Relaxed structures from a DFT study of Sr on Zr's site in ZrO2 (P42/nmc)

They can include metastable forms and reference structures, such as a clean host or a free molecule. Learned potentials proposed many of the starting structures, and made any amorphous part.

A periodic cell (O40SrZr19), relaxed in r2SCAN with forces of up to 0.39 eV/Å left:
60
Lattice="3.6008 7.2017 -5.2272 3.6008 7.2017 5.2272 7.2017 -3.6008 -5.2272" pbc="T T T"
O 9.873 2.35 -8.203
O 8.221 4.497 -7.662
Zr 6.317 4.534 -6.571
Zr 9.822 4.673 -6.388
O 6.482 2.683 -5.648
O 9.744 2.787 -5.623
O 6.091 6.409 -5.456
O 13.794 9.9 -5.547
O 9.886 6.459 -5.413
O 8.026 8.172 -5.068
O 11.661 8.215 -5.059
O 8.141 0.976 -5.034
O 4.694 4.326 -5.05
O 8.05 4.671 -5.048
Zr 8.088 2.826 -4.041
Zr 11.723 6.409 -3.96
Zr 8.149 -0.647 -3.869
Zr 4.447 2.59 -3.907
Zr 4.536 5.974 -3.905
Zr 8.12 6.461 -3.903
O 4.245 8.063 -3.911
Zr 8.134 9.935 -3.938
Zr 11.726 9.926 -3.915
O 6.309 2.627 -2.979
O 9.875 2.749 -2.978
O 9.924 10.176 -2.984
O 9.895 6.115 -2.877
O 6.345 6.174 -2.876
O 6.356 10.033 -2.863
O 6.321 -0.803 -2.795
O 2.675 2.663 -2.811
O 8.361 8.138 -2.557
O 4.522 0.947 -2.414
O 8.144 0.943 -2.391
O 4.513 4.402 -2.376
O 8.052 4.398 -2.433
O 4.306 7.978 -2.444
O 11.594 8.034 -2.443
O 8.121 11.846 -2.376
Zr 9.833 4.429 -1.452
Zr 2.788 0.903 -1.365
Zr 6.333 0.998 -1.377
Zr 6.308 4.522 -1.351
Zr 2.634 4.508 -1.309
Zr 9.936 7.996 -1.256
Sr 6.358 8.085 -1.283
Zr 6.346 11.699 -1.323
O 2.384 2.578 -0.253
O 6.201 2.766 -0.305
O 10.129 6.182 -0.249
O 6.279 10.087 -0.067
O 6.27 6.056 -0.048
O 8.247 4.441 0.154
O 4.197 4.496 0.248
O 8.287 8.013 0.265
O 4.353 8.135 0.317
Zr 8.164 6.191 1.301
Zr 4.567 6.302 1.357
O 6.42 6.296 2.414
O 4.536 7.954 3.005

A periodic cell (O96SrZr47), relaxed in r2SCAN:
144
Lattice="0 -7.2017 10.4544 7.2017 -10.8025 0 7.2017 10.8025 0" pbc="T T T"
O 8.065 -6.113 0.226
O 8.1 -2.649 0.244
O 4.387 0.926 0.165
O 11.769 0.911 0.249
O 8.093 7.933 0.228
O 4.596 -6.328 0.269
O 4.398 -2.612 0.251
O 11.766 -2.647 0.282
O 8.108 0.921 0.261
O 4.399 4.448 0.265
O 8.106 4.486 0.258
O 7.898 -9.893 1.246
Zr 8.104 -7.793 1.347
Zr 4.51 -4.46 1.277
Zr 11.705 -4.504 1.3
Zr 8.125 -4.37 1.349
Zr 0.908 -1.187 1.347
Zr 8.129 -0.869 1.321
Zr 11.704 -0.888 1.336
Zr 4.546 -0.835 1.313
Zr 4.557 2.679 1.334
Zr 8.132 2.705 1.32
Zr 11.721 2.717 1.324
Zr 8.119 6.203 1.362
O 9.941 -7.947 2.32
O 2.708 -4.489 2.337
O 6.32 -4.507 2.322
O 2.749 -1.037 2.319
O 6.336 -1.025 2.318
O 9.918 2.69 2.346
O 6.35 2.846 2.336
O 6.322 6.313 2.343
O 6.278 -8.002 2.384
O 9.903 -4.507 2.354
O 13.472 -1.039 2.357
O 9.913 -0.892 2.366
O 7.939 -9.933 2.712
O 4.745 0.915 2.682
O 8.106 -6.276 2.888
O 4.473 -6.247 2.873
O 4.537 -2.764 2.889
O 11.671 -2.757 2.892
O 0.915 -2.711 2.898
O 8.143 -2.715 2.885
O 8.094 0.903 2.863
O 11.693 0.897 2.866
O 8.147 4.54 2.922
O 4.538 4.569 2.896
Zr 6.273 -6.267 3.924
Zr 9.949 -6.306 3.914
Zr 2.758 -2.661 3.913
Zr 6.324 -2.673 3.927
Zr 13.479 -2.689 3.935
Sr 2.753 0.907 3.919
Zr 6.318 4.529 3.946
Zr 6.179 -9.874 4.001
Zr 2.73 -6.237 3.962
Zr 9.917 -2.711 3.954
Zr 6.33 0.926 3.952
Zr 9.882 0.926 3.95
O 6.308 -4.473 4.947
O 6.414 -0.87 4.935
O 6.185 -11.687 4.955
O 6.19 -8.076 4.962
O 9.89 -4.534 4.983
O 13.496 -4.491 4.969
O 2.7 -4.423 4.987
O 9.913 -0.893 4.961
O 6.392 2.718 4.954
O 9.926 2.742 4.95
O 9.892 -7.905 5.158
O 2.694 -1.079 5.174
O 7.939 -13.481 5.522
O 4.467 -9.884 5.49
O 7.957 -9.888 5.473
O 7.958 -6.291 5.504
O 11.808 -6.291 5.491
O 4.482 -6.241 5.472
O 4.636 -2.658 5.496
O 8.129 -2.698 5.507
O 11.668 -2.709 5.504
O 4.635 0.911 5.542
O 8.179 0.935 5.511
O 8.129 4.545 5.593
Zr 8.12 -11.684 6.538
Zr 4.505 -8.058 6.513
Zr 8.131 -8.093 6.524
Zr 11.647 -8.09 6.545
Zr 8.092 -4.502 6.514
Zr 11.685 -4.507 6.522
Zr 4.512 -4.446 6.513
Zr 8.09 -0.887 6.531
Zr 11.694 -0.903 6.545
Zr 0.87 -4.437 6.572
Zr 4.449 -0.882 6.576
Zr 8.077 2.717 6.569
O 6.292 -11.691 7.573
O 6.301 -8.088 7.565
O 2.708 -8.031 7.57
O 2.714 -4.511 7.572
O 6.302 -4.458 7.576
O 9.886 -4.461 7.574
O 13.458 -4.503 7.597
O 6.299 -0.888 7.578
O 9.884 -0.866 7.583
O 6.267 2.764 7.577
O 9.879 -11.652 7.673
O 9.883 -8.139 7.656
O 4.547 -6.281 8.036
O 8.1 -13.512 8.109
O 4.475 -9.862 8.091
O 8.087 -9.889 8.107
O 8.109 -6.285 8.099
O 11.627 -6.291 8.077
O 4.465 -2.683 8.105
O 8.091 -2.665 8.121
O 11.697 -2.665 8.105
O 4.498 0.919 8.134
O 8.083 0.955 8.105
O 0.868 -6.276 8.31
Zr 6.276 -9.855 9.111
Zr 2.777 -6.283 9.064
Zr 6.31 -6.283 9.115
Zr 13.387 -6.294 9.108
Zr 6.279 -2.703 9.125
Zr 9.896 -2.694 9.122
Zr 6.287 -13.466 9.159
Zr 2.689 -9.888 9.158
Zr 9.89 -9.878 9.16
Zr 9.868 -6.291 9.173
Zr 2.682 -2.684 9.19
Zr 6.291 0.895 9.162
O 6.476 -15.322 10.197
O 9.961 -11.657 10.226
O 6.2 -11.621 10.161
O 6.273 -8.052 10.182
O 9.915 -8.069 10.23
O 13.688 -8.063 10.184
O 2.425 -8.025 10.169
O 2.408 -4.544 10.172
O 6.275 -4.509 10.187
O 9.928 -4.49 10.191
O 6.198 -0.939 10.179
O 9.984 -0.923 10.174

A periodic cell (O40SrZr19), relaxed in HSE06 with forces of up to 0.30 eV/Å left:
60
Lattice="3.6008 7.2017 -5.2272 3.6008 7.2017 5.2272 7.2017 -3.6008 -5.2272" pbc="T T T"
O 9.872 2.329 -8.22
O 8.217 4.507 -7.647
Zr 6.317 4.535 -6.568
Zr 9.819 4.665 -6.397
O 6.49 2.69 -5.664
O 9.73 2.789 -5.648
O 13.791 9.891 -5.556
O 6.095 6.405 -5.458
O 9.891 6.451 -5.436
O 8.139 0.982 -5.02
O 4.705 4.326 -5.024
O 8.061 4.67 -5.041
O 8.013 8.168 -5.049
O 11.644 8.221 -5.039
Zr 8.091 2.829 -4.043
Zr 11.72 6.406 -3.964
Zr 8.153 -0.637 -3.873
Zr 4.444 2.595 -3.894
Zr 4.541 5.973 -3.902
Zr 8.127 6.456 -3.905
O 4.259 8.064 -3.913
Zr 8.129 9.934 -3.941
Zr 11.725 9.926 -3.914
O 6.313 2.623 -2.995
O 9.88 2.761 -2.994
O 9.922 10.197 -3.005
O 9.897 6.11 -2.887
O 6.351 6.168 -2.883
O 6.352 10.034 -2.869
O 6.322 -0.792 -2.811
O 2.667 2.654 -2.819
O 8.378 8.136 -2.554
O 4.299 7.961 -2.48
O 8.145 0.934 -2.385
O 4.519 0.962 -2.393
O 4.513 4.409 -2.369
O 8.059 4.39 -2.412
O 11.597 8.027 -2.424
O 8.122 11.843 -2.359
Zr 2.783 0.903 -1.356
Zr 6.33 0.993 -1.382
Zr 9.842 4.432 -1.446
Zr 6.313 4.518 -1.352
Zr 2.636 4.51 -1.311
Zr 9.938 8.002 -1.252
Sr 6.35 8.084 -1.288
Zr 6.342 11.7 -1.32
O 2.383 2.586 -0.254
O 6.188 2.765 -0.328
O 10.12 6.187 -0.257
O 6.268 6.041 -0.053
O 6.277 10.101 -0.067
O 8.261 4.438 0.176
O 4.184 4.5 0.263
O 8.282 8.02 0.272
O 4.359 8.129 0.327
Zr 8.166 6.195 1.301
Zr 4.57 6.295 1.361
O 6.421 6.301 2.409
O 4.536 7.949 3.02

A periodic cell (O40SrZr19), relaxed in DD-RSH-CAM:
60
Lattice="3.6008 7.2017 -5.2272 3.6008 7.2017 5.2272 7.2017 -3.6008 -5.2272" pbc="T T T"
O 9.868 2.326 -8.229
O 8.222 4.516 -7.634
Zr 6.317 4.535 -6.571
Zr 9.816 4.664 -6.389
O 6.501 2.691 -5.682
O 9.723 2.791 -5.66
O 13.783 9.883 -5.569
O 6.098 6.402 -5.47
O 9.886 6.455 -5.446
O 8.136 0.98 -5.006
O 4.716 4.323 -5.009
O 8.069 4.676 -5.028
O 8.006 8.17 -5.036
O 11.629 8.22 -5.027
Zr 8.093 2.834 -4.051
Zr 11.72 6.407 -3.959
Zr 8.156 -0.642 -3.873
Zr 4.44 2.591 -3.894
Zr 4.541 5.975 -3.903
Zr 8.129 6.463 -3.901
O 4.271 8.064 -3.895
Zr 8.132 9.937 -3.941
Zr 11.727 9.924 -3.917
O 6.314 2.619 -3.011
O 9.88 2.764 -3.01
O 9.925 10.207 -3.024
O 9.896 6.099 -2.903
O 6.354 6.165 -2.889
O 6.358 10.031 -2.877
O 6.318 -0.786 -2.825
O 2.669 2.649 -2.826
O 4.293 7.957 -2.48
O 8.38 8.137 -2.543
O 8.15 0.923 -2.374
O 4.522 0.972 -2.38
O 4.511 4.414 -2.36
O 8.055 4.38 -2.402
O 11.591 8.022 -2.409
O 8.122 11.847 -2.347
Zr 9.839 4.429 -1.451
Zr 2.786 0.902 -1.356
Zr 6.335 0.992 -1.388
Zr 6.312 4.521 -1.359
Zr 2.628 4.517 -1.312
Sr 6.348 8.085 -1.284
Zr 6.346 11.696 -1.327
Zr 9.936 8.003 -1.245
O 2.384 2.586 -0.265
O 6.174 2.768 -0.348
O 10.117 6.187 -0.27
O 6.27 6.036 -0.062
O 6.27 10.108 -0.077
O 8.267 4.433 0.189
O 4.173 4.504 0.278
O 8.277 8.02 0.286
O 4.364 8.131 0.341
Zr 8.167 6.188 1.298
Zr 4.577 6.298 1.37
O 6.427 6.308 2.401
O 4.537 7.944 3.042
